Calculated properties

## Cd2SnO4 (Pbam), (010) surface, 5.0 Å film
HSE06@PBE results
ionization potential: 6.91 eV

## tetragonal CuSe (P4/nmm, tetragonal)
PBE+D3(BJ) results
mean density of states in a window of roughly ±0.2 eV centred on EF: 0.680 states/eV per atom
average Fermi velocity: 4.740 10⁵ m/s

## orthorhombic NiCoSi(001) slab (Pnma, orthorhombic), 10.5 Å film
DFT (PBE) results
mean density of states in a window of roughly ±0.2 eV centred on EF: 0.993 states/eV per atom

## trigonal ordered Na₀.₅Li₀.₅Se₀.₂₅S₀.₇₅ (P3m1, trigonal)
GW (G₀W₀@PBEsol) results
theoretical band gap: 2.11 eV

## monoclinic AgAu₃Pd₂(010) slab (C2/m, monoclinic), 12.8 Å film
PET-OMAD-S (machine-learned potential) results
surface energy per unit area: 1.54 J/m²

## hexagonal WSTe (P-6m2, hexagonal), neutral W monovacancy (next to 6 Te), under -1.2% of biaxial strain in the (0001) plane, 24-atom cell
PBE+D3(BJ) results
theoretical ε(lowest unoccupied) − ε(highest occupied): 0.000 eV

## zinc-blende InP (F-43m), (110) surface, 10.5 Å film
DFT (PBE) results
mean NN distance: 2.556 Å
film thickness (nucleus to nucleus): 8.866 Å
shortest interatomic distance: 2.534 Å

## VMoGe4 (P21/m), (100) surface, 6.3 Å film
DFT (PBEsol) results
mean NN distance: 2.536 Å
film thickness (nucleus to nucleus): 5.364 Å
shortest interatomic distance: 2.493 Å

## CuAg3In4S8 (Pm)
DFT (PBE) results
remark: doubtful: it includes the strain energy of another functional's geometry
E_mix (ref. AgInS₂ and CuInS₂, both Ama2): 9.092 meV per atom

## trigonal ordered Ga₀.₅Al₀.₅B₂N₃ (P3m1, trigonal), Pb-for-Al substitution, 1 in 4
DFT (PBE) results
total magnetic moment per cell: 1 Bohr magnetons
maximum local spin moment: 0.299 Bohr magnetons

## rhombohedral ordered Mg₀.₅Hg₀.₅Te₀.₂₅Se₀.₇₅ (R3m, rhombohedral), Br-for-Se substitution (site 2 of 3), 1 in 12
DFT-LDA results
remark: doubtful: it includes the strain energy of another functional's geometry
substitution energy E_sub: -0.11 eV

## α-Pt₂Si
MACE-MPA-0 (machine-learned potential) results
remark: doubtful
formation energy from the elements: -0.73 eV atom⁻¹
expt.: formation enthalpy -190 kJ/mol (298.15 K, calorimetry)